Within PBEsol, Hf4Sn2SiGeO16 (P-4m2) (-1.6% uniaxial strain parallel to [110]) is found to have an average volume per atom of 12.1 A^3/atom.
WCrSb2 (P-6m2) was studied in rSCAN (remark: not the ground state; doubtful: it relaxed to a cell whose proportions differ from the given one's by over 8%), where its average volume per atom equals 21.0 A^3/atom.
dhcp Al (P63/mmc) (+1% biaxial strain in the (0001) plane) was studied in r2SCAN, where its average volume per atom equals 16.2 A^3/atom. Measurements on unstrained Al (Fm-3m) find a volume of 16.41 Å³/atom (diffraction).
Ti3VO8 (P-4m2) was studied in PBE, where its average volume per atom equals 11.5 A^3/atom.
La2FeAlO6 (Fm-3m) (at 12 GPa) was studied in PBEsol (remark: doubtful: the cells may be in different spin or electronic states, so their differences needn't come from the stated change), where its average volume per atom equals 10.2 A^3/atom.
CoPdNi2Ge4 (Pm) (-0.75% uniaxial strain parallel to [100]) was studied in PET-OMat-S (machine-learned potential), where its average volume per atom equals 14.3 A^3/atom.
Within PET-OMat-S (machine-learned potential), RbMo2O6 (Fd-3m) is found to have an average volume per atom of 15.5 A^3/atom.
Within PBE, GaHg (P213) (-1% uniaxial strain along [001]) is found to have an average volume per atom of 23.3 A^3/atom.
L12 AuCu3 (Pm-3m) (at 8 GPa) was studied in PW91, where its average volume per atom equals 13.0 A^3/atom. When AuCu3 (Pm-3m) at ambient pressure is measured, the volume is 13.08 Å³/atom (diffraction).
Cu7In3 (C2) was studied in PBE, where its average volume per atom equals 15.2 A^3/atom. Experiment gives Cu7In3 (P-1) a volume of 14.67 Å³/atom (diffraction).
Within LDA, Rb4Ca3CdCl12 (Im-3m) (-0.75% uniaxial strain parallel to [001]) is found to have an average volume per atom of 27.8 A^3/atom.
Within MACE-MPA-0+D3(BJ) (machine-learned potential), ScAlN2 (C2/m) (+1.6% isotropic strain within the (010) plane) is found to have an average volume per atom of 10.1 A^3/atom.
Within PET-MAD-S 1.6 (machine-learned potential), ZrTiO4 (Cm) (-2.4% biaxial strain in the (010) plane) is found to have an average volume per atom of 13.0 A^3/atom.
Within PBE, CdPbS2 (R3m) is found to have an average volume per atom of 30.8 A^3/atom.
Within PET-MAD-S 1.6 (machine-learned potential), tetragonal YPO4 is found to have an average volume per atom of 12.0 A^3/atom. As measured, it has a volume of 11.87 Å³/atom (diffraction).
K6Si2O7 (P21/c) was studied in PBE, where its average volume per atom equals 17.8 A^3/atom. When it is measured, the volume is 17.05 Å³/atom (diffraction).